formula; symmetry; system; functional; remark; result; experiment
V3C2N; Immm, orthorhombic; +1.5% biaxial strain in the (001) plane; GFN1-xTB (tight binding); -; "strain-induced change in total energy 5.496 meV atom⁻¹; mean in-plane stress (negative in compression) 5.369 GPa"; -
Sn2Al3RuTi3; P-62m, hexagonal; -; DFT-PBEsol; -; intrinsic resistivity at 300 K 104.6 micro-ohm cm; -
Ga2AlNSb2; P3m1; -; DFT-r2SCAN; without LO-TO splitting; highest-frequency Γ mode without LO–TO splitting 592 cm-1; -
ordered Sn0.125Ge0.125Si0.75; P-42m, tetragonal; -; rSCAN; -; volume 22.1 Å3/atom; -
rutile-type zirconia; -; -; SCAN+rVV10; -; volume 12.8 Å3/atom; ZrO2 (P21/c): volume = 11.72 Å³/atom (diffraction)
Zn2Sr3BaAs2Sb2; Pm, monoclinic; -; DFT (LDA); -; volume 29.7 Å3/atom; -
NaCl-type barium telluride; -; -1.5% biaxial strain in the (110) plane; rev-vdW-DF2; -; wavenumber of the lowest-lying optical phonon at the Brillouin zone centre (negative if imaginary) 94.36 cm-1; -
In3Al2P4Sb; R3m; -; r2SCAN+rVV10; -; volume 25.1 Å3/atom; -
Zr3In; Pmmm; -; optB86b-vdW; -; volume 22.1 Å3/atom; Zr3In (Pm-3m): volume = 22.18 Å³/atom (diffraction)
Li2RbSbBr6; R-3, rhombohedral; +0.8% biaxial strain in the (0001) plane; DFT-HSE06; -; computed band gap E_g 3.68 eV; -
TiPt2S2Se4; P3m1; -0.5% biaxial strain in the (0001) plane; rVV10; without LO-TO splitting; highest-frequency Γ mode without LO–TO splitting 303 cm-1; -
Cu2Rb2SSe; Amm2, orthorhombic; -; DFT-r2SCAN; -; "a-axis length 5.004 Å; b lattice parameter 5.105 Å; c-axis lattice parameter 14.81 Å; theoretical density 3.592 g/cm3; average nearest-neighbor distance 2.587 Å"; -
SnAuAg4; C2, monoclinic; -; DFT-PBEsol; -; average DOS within approximately ±0.2 eV of the Fermi level 0.258 states/eV per atom; -
Pt4Te4SSe3; Cm; -; r2SCAN+rVV10; -; volume 22.8 Å3/atom; -
Ga2CS; I-42d; -3.6% biaxial strain in the (100) plane; DFT-HSE06; -; computed smallest direct gap 2.229 eV; -
SnCu2Au2Sb; R3m, rhombohedral; -; PET-OMAD-S (machine-learned potential); without LO-TO splitting; highest-frequency Γ mode without LO–TO splitting 186 cm-1; -